First-principles data

crystal; space group; case; functional; remark; result; observed
Sc4InN5; R-3m; -1.5% uniaxial strain along [11-20]; GGA-PBEsol; -; "energy difference ΔE with respect to the unstrained lattice 3.175 meV/atom; uniaxial stress (tension positive) -5.776 GPa"; -
Ge₂N₂O; Cmc2₁, #36; -1.5% [001] uniaxial strain, lateral dimensions fixed; GLLB-SC; -; calculated lowest direct bandgap 4.992 eV; -
SnPbTe₂; Pmma, #51; biaxial ε∥ = -0.5%, (001) plane; optB88-vdW; doubtful; density of states N(E) averaged over approximately EF ± 0.2 eV 0.065 states/eV per atom; -
cupric fluoride; -; isolated sheet, with the lattice vectors of AgF₂; GGA-PBEsol; doubtful; "density of states N(E) averaged over approximately EF ± 0.4 eV 0.270 states/eV per atom; electron spin polarization in an energy window around EF -34.60 %"; -
NbO2; -; sheet; r²SCAN; -; density of states N(E) averaged over approximately EF ± 0.2 eV 0.713 states/eV per atom; -
chalcopyrite ZnGeP2; I-42d; -; GGA-PBE; -; volume 20.5 Å3/atom; volume 20.05 Å³/atom (diffraction)
FeNaAsO₄; Pnma, #62; -; PBEsol+U; not the ground state; net spin moment 0.57 Bohr magnetons per atom; -
CuCr4AlTe8; F-43m; -; MACE-MPA-0 (machine-learned potential); -; formation energy per atom -0.26 eV/atom; -